Simulation summary

orthorhombic PtSi (platinum silicide) (space group P2_12_12_1) | DFT (r2SCAN) | ΔHf -0.7 eV per atom [experiment: PtSi (Pnma): formation enthalpy = -120 kJ/mol, or -0.62 eV/atom (298.15 K)]
Nd2Pt2O7 (space group Fd-3m) | DFT (r2SCAN) (remark: 4f levels left out) | calculated electronic band gap 1.4 eV
monoclinic CaGe4O9 (space group C2) | DFT (r2SCAN) | mass density 4.65 g/cm^3 | energy relative to competing phases 27 meV/atom | cohesion energy 5.14 eV per atom [experiment: CaGe4O9 (hexagonal): density = 4.61 g/cm³]
monoclinic Y2RuGe2 (space group C2/m) | DFT (r2SCAN) | √⟨v_F²⟩ 2.52 10⁵ m/s